Computed values

Pb3SSn3Te5 [Pmmm], uniaxially strained by +0.75% along [001] / DFT (r2SCAN) / lattice constant a: 4.478 Å / lattice constant b: 6.400 Å / lattice constant c: 13.61 Å / density: 7.017 g/cm³ / mean distance to the nearest neighbour: 3.148 Å / shortest distance from Te to its first shell of neighbours: 3.174 Å
ordered Sb2S1.5Se1.5, two-dimensional structure / DFT (PBE) / formation energy: -0.23 eV per atom
CGeSi2 [Cm], at p = 4 GPa / DFT (PBEsol) / volume: 14.6 Å³ per atom
WZ AsIn / GFN1-xTB (tight binding) / bulk modulus: 53 GPa; vs experimental value: AsIn (F-43m): bulk modulus = 57.94 GPa
rock salt GaN [Fm-3m] / DFT (r2SCAN) (remark: without LO-TO splitting) / highest zone-center phonon: 264 cm⁻¹; vs experimental value: GaN (F-43m): highest zone-centre phonon = 552 cm⁻¹
rock salt NW / SCAN (remark: doubtful: it includes the strain energy of another functional's geometry) / energy relative to the wurtzite structure: 476.2 meV/atom
Mn2SnV [Fm-3m] / DFT (PBE) (remark: doubtful) / magnetic moment: 0.25 μB per atom
PTi [P63/mmc] / DFT (r2SCAN) / magnetic moment: 0.20 μB per atom
4H-SZn [P63mc] / PBE+D4 / electron effective mass: 0.18 electron masses; vs experimental value: SZn (hexagonal (C6v)): electron mass = 0.28 m_e (single crystal)
BiHNNa [R3m] / rev-vdW-DF2 / formation energy: 0.15 eV per atom
Zr2NC [R-3m] / DFT (PBEsol) / formation energy: -1.50 eV per atom
CHf3N3V [I4mm] / MS2 (remark: doubtful) / density of states within about 0.2 eV of the Fermi level: 0.447 states/eV per atom
A15 Nb3Pt [Pm-3n] / PET-OMAD-S (machine-learned potential) / volume: 16.9 Å³ per atom; vs experimental value: volume = 17.13 Å³/atom (diffraction)
beta-AgMgSb [P4/nmm] / DFT (PBE) / density of states within about 0.2 eV of the Fermi level: 0.335 states/eV per atom / shear modulus (Hill average): 14.95 GPa / Young's modulus (Hill average): 40.78 GPa / elastic constant C11: 73.62 GPa / elastic constant C12: 27.31 GPa / elastic constant C13: 43.89 GPa; vs experimental value: AgMgSb (I-4c2): Young's modulus = 55 GPa (polycrystal, nanostructure, indentation)
TaV4N5 [R-3m], at 8 GPa / DFT (PBE) / density of states within about 0.2 eV of the Fermi level: 0.721 states/eV per atom
Pt2Al3 [P-3m1], at 12 GPa / DFT (r2SCAN) / volume: 15.0 Å³ per atom